We ran DFT-PBEsol on Pb2HfTaO6 [No. 123] and found that its V/N is 13.6 A^3/atom.
We ran MACE-MPA-0 (machine-learned potential) on ZrGeO4 [C2/m] and found that its V/N is 13.5 A^3/atom. As measured, ZrGeO4 (I41/a) has a volume of 10.41 Å³/atom (diffraction).